DFT results

r²SCAN+rVV10 predicts that tetragonal Al<sub>2</sub>NaKSe<sub>4</sub> in I422 (remark: without LO-TO splitting) has a highest optical phonon frequency at Γ of 411 1/cm.
DFT (r2SCAN) predicts that orthorhombic VCu<sub>3</sub>Te<sub>2</sub>S<sub>2</sub> in Cmm2 (remark: without LO-TO splitting) has a highest optical phonon frequency at Γ of 433 1/cm.
r²SCAN+D4 gives monoclinic LaIO<sub>4</sub> in Pc (remark: without LO-TO splitting) a highest optical phonon frequency at Γ of 811 1/cm.
DFT (r2SCAN) gives monoclinic ZrO<sub>5</sub>S in C2/c (remark: without LO-TO splitting) a highest optical phonon frequency at Γ of 1202 1/cm.
r²SCAN+U predicts that rhombohedral AlCoLa<sub>2</sub>O<sub>6</sub> in R-3 (remark: without LO-TO splitting) has a highest optical phonon frequency at Γ of 761 1/cm.
Experiment gives CaNb2O6 (Pbcn) a highest zone-centre phonon of 904 cm⁻¹ (powder, FT-Raman at room temperature). DFT-PBE predicts that CaNb2O6 in C2/m (remark: without LO-TO splitting) has a highest optical phonon frequency at Γ of 836 1/cm.
DFT (r2SCAN) gives NdTiTaO6 in Pna21 (remark: without LO-TO splitting) a highest optical phonon frequency at Γ of 855 1/cm.
r²SCAN+rVV10 gives ScI3Cl2 in C2/m (remark: without LO-TO splitting) a highest optical phonon frequency at Γ of 292 1/cm.
r²SCAN+rVV10 predicts that NaSb(PO4)2 in C2/m (remark: without LO-TO splitting) has a highest optical phonon frequency at Γ of 1308 1/cm.
r²SCAN+D4 gives monoclinic SbAsO<sub>4</sub> in P2<sub>1</sub>/m (remark: without LO-TO splitting) a highest optical phonon frequency at Γ of 900 1/cm.
DFT (r2SCAN) predicts that cubic Sc<sub>2</sub>CaO<sub>4</sub> in Fd-3m (remark: without LO-TO splitting) has a highest optical phonon frequency at Γ of 637 1/cm.
DFT (r2SCAN) predicts that monoclinic Y<sub>2</sub>BaSi<sub>3</sub>O<sub>10</sub> in P2<sub>1</sub>/m (remark: without LO-TO splitting) has a highest optical phonon frequency at Γ of 1064 1/cm.
When Tl3SbS3 (R3m) is measured, the highest zone-centre phonon is 326 cm⁻¹ (powder, 77 K, infrared absorption). r²SCAN+rVV10 gives rhombohedral Tl<sub>3</sub>SbS<sub>3</sub> in R3m (remark: without LO-TO splitting) a highest optical phonon frequency at Γ of 306 1/cm.
r²SCAN+rVV10 gives tetragonal BaTlI<sub>3</sub> in P4/nmm (remark: without LO-TO splitting) a highest optical phonon frequency at Γ of 108 1/cm.
r²SCAN+rVV10 gives orthorhombic BiBa<sub>2</sub>BrCl<sub>6</sub> in Immm (remark: without LO-TO splitting) a highest optical phonon frequency at Γ of 248 1/cm.
hybrid DFT (HSE06) gives orthorhombic MgSbO<sub>4</sub>B in Pnma (remark: without LO-TO splitting) a highest optical phonon frequency at Γ of 1396 1/cm.